We ran DFT-LDA on Hg1 Ni1 (Pm-3m) (compare: mixture) and found that its volume in LDA is 14.25 Å³ per atom and its formation energy in LDA is 0.094 eV per atom. In the lab, Hg1 Ni1 (P4/mmm) shows a volume of 13.98 Å³/atom (diffraction).
When fluorite-type CuAl2 (compare: mixture) is calculated with DFT-LDA, the volume in LDA is 15.19 Å³ per atom and the formation energy in LDA is -0.216 eV per atom. As measured, CuAl2 (I4/mcm) has a volume of 14.96 Å³/atom (diffraction). As measured, CuAl2 (θ, I4/mcm) has a formation enthalpy of -40.2 kJ/mol.
We ran DFT-LDA on Nd3 Sb5 Zr1 (P63/mcm) (compare: mixture) (remark: 4f levels left out) and found that its volume in LDA is 25.81 Å³ per atom and its formation energy in LDA is -1.031 eV per atom.
We ran DFT-LDA on Ca2 Li1 Np1 O6 (P21/c) (compare: mixture) and found that its volume in LDA is 12.11 Å³ per atom and its formation energy in LDA is -3.021 eV per atom.
When B1 F4 Li1 (I41/amd) (compare: structure) is calculated with DFT-LDA, the volume in LDA is 8.86 Å³ per atom and the formation energy in LDA is -3.153 eV per atom. Measurements on B1 F4 Li1 (P3121) find a volume of 12.67 Å³/atom (200 K, diffraction) and a formation enthalpy of -1838.4 kJ/mol, or -3.1756 eV/atom (298 K).
When Hf3 Ni3 Sb4 (I-43d) (compare: mixture) is calculated with DFT-LDA, the volume in LDA is 17.63 Å³ per atom and the formation energy in LDA is -0.646 eV per atom.
We ran DFT-LDA on Bi2 Pt1 Se4 Te1 (P3m1) (compare: mixture) and found that its volume in LDA is 25.20 Å³ per atom and its formation energy in LDA is -0.348 eV per atom.
We ran DFT-LDA on Bi1 Dy3 Ge3 S12 (R3c) (compare: mixture) (remark: 4f levels left out) and found that its volume in LDA is 20.46 Å³ per atom and its formation energy in LDA is -1.070 eV per atom.
When Ca3GaN (Pm-3m) (compare: mixture) is calculated with DFT-LDA, the volume in LDA is 21.39 Å³ per atom and the formation energy in LDA is -0.771 eV per atom.
When Al2 Ba1 Si2 (I4/mmm) (compare: structure) is calculated with DFT-LDA, the volume in LDA is 20.78 Å³ per atom and the formation energy in LDA is -0.355 eV per atom. In the lab, Al2 Ba1 Si2 (Pnma) shows a volume of 23.17 Å³/atom (90 K, diffraction).
We ran DFT-LDA on In1 Mg3 (Fm-3m) (compare: structure) and found that its volume in LDA is 21.20 Å³ per atom and its formation energy in LDA is -0.064 eV per atom.
We ran DFT-LDA on NiIrZn2 (Fm-3m) (compare: structure) and found that its volume in LDA is 12.19 Å³ per atom and its formation energy in LDA is -0.224 eV per atom.